Computed values

When SnSi2 (#119) ((001)-plane biaxial strain: -1%) is calculated with evGW0@r2SCAN, the calculated bandgap is 0.74 eV.
When 2H-CuAlO2 (P63/mmc) (-2.4% biaxial strain in the (11-20) plane) is calculated with PBEsol+D3(BJ), the mean high-frequency relative permittivity is 5.688 and the n_∞ (orientational average) is 2.385. Measurements on unstrained CuAlO2 (R-3m) find an electronic permittivity of 5.1 (single crystal, in the basal plane, fit to refractive-index dispersion from interference fringes).